[GGA-PBEsol] monoclinic AlTl3Ca2 (space group Cm) (remark: without LO-TO splitting): highest Γ-point phonon frequency = 239 cm^-1
[LDA] K2SnHfTe2Se2 (space group P2/m) (remark: doubtful: it includes the strain energy of another functional's geometry): ΔH_mix relative to K2SnHfSe4 (P2/m) and K2SnHfTe4 (P2/m) = 28.90 meV/atom
[LDA] tetragonal Al2Ag2La (space group I4/mmm): electronic DOS in a window of about ±0.2 eV centered on the Fermi energy = 0.633 states/eV per atom
[SevenNet-l3i5 (machine-learned potential)] rhombohedral MnCaF6 (space group R-3): atomic volume = 17 Å³/atom
[HSE06] rhombohedral Pd2In2AuSb (space group R-3m): electronic DOS in a window of about ±0.2 eV centered on the Fermi energy = 0.382 states/eV per atom
[GGA-PBEsol] Sc3Os3Ge2Si (space group P-62m): second-order elastic constant C33 = 239.4 GPa, second-order elastic constant C44 = 139.2 GPa, Poisson's ratio (Voigt–Reuss–Hill average) = 0.245, polycrystalline P-wave velocity = 5.667 km/s, speed of sound (shear waves, polycrystal) = 3.292 km/s, Debye temperature from elastic wave velocities = 437.2 K
[PBEsol+D3(BJ)] HP3-SiS2: formation energy = -0.8 eV atom⁻¹; vs observed: SiS2 (Ibam): formation enthalpy -0.88 eV/atom (298 K, thermochemical tables)
[PET-OMat-S (machine-learned potential)] cubic ZnIrBa2O6 (space group Fm-3m), biaxial ε∥ = +1%, (001) plane (remark: not the ground state): lowest zone-center optical phonon frequency (negative if imaginary) = 84.82 cm^-1